{"compound": "monoclinic scandium tantalum oxide ScTaO₄", "space_group": "C2/c, No. 15", "system": "substitutional Ti impurity at the Sc site, on 1 of 4 sublattice sites", "method": "DFT (PBE)", "energy of substitution [eV]": 2.4}
{"compound": "cubic AuAgIn intermetallic", "space_group": "F4̄3m, No. 216", "method": "PBE+D4", "DOS within ~0.2 eV of EF [states/eV per atom]": 0.383, "average electron speed at the Fermi level [10⁵ m/s]": 11.46}
{"compound": "MgCuSn", "space_group": "F-43m", "system": "neutral Mg vacancy, 24-atom cell", "method": "DFT (PBEsol)", "DOS within ~0.4 eV of EF [states/eV per atom]": 0.385}
{"compound": "rhombohedral AgCrSeTe", "space_group": "R3m, No. 160", "system": "(112̄0) facet, 8.6 Å slab", "method": "DFT (PBEsol)", "work function Φ [eV]": 5.1}
{"compound": "4H-ZnS", "system": "neutral S vacancy (site 2 of 2), -1.5% biaxial strain in the (0001) plane, 32-atom supercell", "method": "HSE06@PBE", "computed widest band gap in the vicinity of the Fermi level [eV]": 2.514, "computed energy gap between occupied and unoccupied states [eV]": 2.514, "experiment": "undoped ZnS (4H, P63mc): band gap 3.85 eV"}
{"compound": "orthorhombic SiGe", "space_group": "Pmma, No. 51", "system": "neutral Ge-on-Si antisite, 32 atoms per supercell", "method": "DFT (PBE)", "mean radial displacement of the defect's first coordination shell (positive outward) [Å]": 0.044, "maximum displacement of a host atom from its unrelaxed position [Å]": 0.045}
{"compound": "tetragonal WMoGeSi₃", "space_group": "P4mm, No. 99", "method": "BLYP", "DOS within ~0.4 eV of EF [states/eV per atom]": 0.139}
{"compound": "Hf3C2N", "space_group": "I4/mmm", "system": "(001) surface, 13.7 Å film", "method": "LDA (VWN)", "remark": "doubtful: it includes the strain energy of another functional's geometry", "E_surf [J/m2]": 2.2}
{"compound": "rutile GeO₂", "space_group": "P4₂/mnm, No. 136", "system": "(100) facet, 11.1 Å slab", "method": "revPBE+D3(BJ)", "computed smallest direct gap [eV]": 2.102, "experiment": "bulk GeO2 (rutile, P42/mnm): band gap 4.68 eV (10 K, optical absorption)"}
{"compound": "monoclinic Sc₄Se₃Te₃", "space_group": "P2/m, No. 10", "system": "nanosheet, 2L", "method": "PBE+D3(BJ)", "average nearest-neighbor distance [Å]": 2.706, "thickness d from the bottommost to the topmost atom [Å]": 16.42, "average interlayer spacing [Å]": 9.630}
{"compound": "cubic GeSn₇", "space_group": "P4̄3m, No. 215", "method": "DFT (PBE)", "unit-cell edge length a [Å]": 6.532}
{"compound": "rhombohedral CdTiO₃", "system": "(101̄1) facet, 8.7 Å slab", "method": "revPBE", "E_vac − E_VBM [eV]": 5.7}
{"compound": "hexagonal AlV intermetallic", "space_group": "P6̄m2, No. 187", "method": "DFT (PBEsol)", "unit-cell edge length a [Å]": 2.736, "length of lattice vector c [Å]": 4.381, "crystallographic density Dx [g/cm^3]": 4.556, "average nearest-neighbor distance [Å]": 2.700, "smallest interatomic separation [Å]": 2.700}
{"compound": "hexagonal WSSe", "space_group": "P6̄m2, No. 187", "system": "neutral Se vacancy, 24-atom supercell, referenced to the pure elements", "method": "r2SCAN meta-GGA", "remark": "doubtful: it includes the strain energy of another functional's geometry", "energy of formation [eV]": 2.7}
{"compound": "tetragonal TlInSe₂", "system": "neutral Se vacancy, 32-atom supercell, referenced to the pure elements", "method": "PET-MAD-S 1.6 (machine-learned potential)", "energy of formation [eV]": 2.4}
{"compound": "monoclinic Ag₃Cr₃SeS₂Te₃", "space_group": "Cm, No. 8", "method": "DFT (PBEsol)", "remark": "doubtful: it includes the strain energy of another functional's geometry", "E_form [eV/atom]": -0.2}